PdWSi2 in P4/mmm by SG4 => density of electronic states g(E) within roughly 0.2 eV on either side of the Fermi level 0.513 states/eV per atom, Fermi velocity averaged over the Fermi surface 4.130 10⁵ m/s, Drude plasma energy ħω_p averaged over directions 5.337 eV, intraband plasma energy for polarisation parallel to the basal plane 6.084 eV, unscreened plasma frequency along c 3.381 eV, product of resistivity and electron mean free path, averaged over directions 11.62 10⁻¹⁶ Ω m²
Mo2RuRh3Si2 in I4mm by r²SCAN+SOC => formation energy -0.48 eV atom⁻¹
HfTiCAs in P-6m2 by PBEsol+DMFT => maximum long-time d-shell magnetic moment in the paramagnetic phase 0.113 μB, largest equal-time local magnetic moment of any d shell 1.548 μB, mass enhancement m*/m 1.069
Al5CuTi2 in Cmmm by PBEsol => formation energy -0.44 eV atom⁻¹
Ni3Ir2Co4 in C2/m by PBEsol => bulk elastic modulus 204 GPa
SrMoF6 in R-3 by r2SCAN (remark: doubtful: the run may have ended in a false, metastable or unconverged electronic or spin state) => calculated band gap 0.00 eV
CuAu2Mg3 in Cmmm by HSEsol => atomic volume 16.6 A^3/atom
TiCo in P4/mmm, in the CoMn lattice by PBEsol (remark: doubtful) => net spin moment 0.00 μB per atom
GaAlSrS4 in I222 by mBJ => electron effective mass m* 0.54 m0
SnVTa in Imma, in the TaVAl lattice by LAK => density of electronic states g(E) within roughly 0.2 eV on either side of the Fermi level 0.570 states/eV per atom
Pd in Fm-3m, +1.6% uniaxial strain along [111], other dimensions held by PBEsol => in-plane ρλ product 3.937 10⁻¹⁶ Ω m², product of resistivity and electron mean free path along the c direction 4.481 10⁻¹⁶ Ω m², strain energy 3.457 meV/atom, axial stress under uniaxial loading (tensile positive) 4.538 GPa
BeHg3S4 in I-42m by PBEsol => bulk elastic modulus 68 GPa
Heusler InNi2Mg in Fm-3m by PBEsol => electron mean free path λ (300 K) 15.46 nm
Al2Mg2S3Te2 in P-3m1, (0001) plane strained biaxially by -1.6% by rVV10 => strain energy 4.411 meV/atom, mean biaxial stress (tension positive) -1.837 GPa
Mo4Ta in I4/mmm by PET-OMat-S (machine-learned potential) => atomic volume 16.2 A^3/atom
Zn2MgC3N6 in C2/m by LDA => atomic volume 10.3 A^3/atom
Pt3Hg2 in P-3m1 by PBEsol (remark: without LO-TO splitting) => highest optical phonon frequency at Γ 168 cm⁻¹
Al2Nb3Ti3C4 in P-3m1 by PET-MAD-S 1.6 (machine-learned potential) => lowest optical-branch frequency at the BZ center (negative for an imaginary mode) 74.16 cm⁻¹
Zn2Ni3Y in P6/mmm by MACE-MPA-0 (machine-learned potential) => stiffness matrix element C44 56.96 GPa, ν_VRH 0.273, longitudinal wave velocity of the polycrystalline aggregate 4.968 km/s, polycrystalline shear wave velocity 2.777 km/s, Debye temperature Θ_D from the average sound velocity 374.7 K
Ni2AlCu3 in P3m1 by r2SCAN (remark: doubtful) => net spin moment 0.11 μB per atom
half-Heusler IrTiSb in F-43m, ε_[110] = +2.4%, uniaxial by HSE06 => calculated band gap 1.63 eV; vs measured: unstrained IrTiSb (F-43m): optical gap = 2.4 eV (diffuse reflectance)
AgNiP in P-6m2 by r2SCAN => atomic volume 14.9 A^3/atom
perovskite strontium ferrate(IV) by HSE12 (remark: without LO-TO splitting) => highest optical phonon frequency at Γ 548 cm⁻¹; vs measured: highest zone-centre phonon = 559 cm⁻¹ (cubic perovskite, 300 K, far-infrared ellipsometry)
ZnCdTi4O10 in Amm2 by r2SCAN => static dielectric constant ε_0 11.6
ordered In0.75Al0.25Bi in P-43m by r2SCAN => mass density 6.793 g cm⁻³, mean nearest-neighbour distance 2.835 Å, lattice constant a 6.658 Å, avg. NN distance at the Bi site (4 neighbors) 2.884 Å
ZrBaSiO5 in C2/c by PBEsol (remark: doubtful) => m_h* (harmonic average over directions) 1.536 m0
TlSbTeO6 in P312 by r²SCAN0 => calculated band gap 4.29 eV
Sc2RbCl7 in Cmmm by r2SCAN => static dielectric constant ε_0 13.2
In2RbCsO2 in Cm by MACE-MPA-0 (machine-learned potential) => bulk elastic modulus 20 GPa
In2Cu3ScO6 in P-3m1 by GW (G₀W₀@PBEsol) => calculated direct band gap 2.169 eV
Zn3Pd3ZrMg5 in Imm2 by PBEsol (remark: without LO-TO splitting) => highest optical phonon frequency at Γ 282 cm⁻¹
InNbO4 (indium niobate) in P2/c by HSE06 => calculated band gap 4.82 eV